compound	space group	system	experimental value	method	result
Ga2Te5	Cmc21	-0.8% uniaxial strain along [100]	Ga2Te5 (I4/m): smallest direct gap = 1.36 eV (film, optical absorption corrected for scattering)	GW (G₀W₀@r2SCAN)	calculated band gap 1.43 eV
Mg2AsN3	Cmc2_1, #36	sheared by +1.12% between the [100] and [001] axes	-	DD-r2SCANH	calculated band gap 4.93 eV
intermetallic Co2AuSn	P4/mmm, #123	-	-	LDA	density of states within about 0.2 eV of the Fermi energy 0.914 states/eV per atom; mean magnitude of the group velocity on the Fermi surface 1.943 10⁵ m/s; electron spin polarization in an energy window around EF -57.15 %; maximum atom-resolved spin moment 0.579 μB
Sr2Mo2CP2	C2/m, #12	-	-	PBEsol+DMFT	calculated band gap 0.00 eV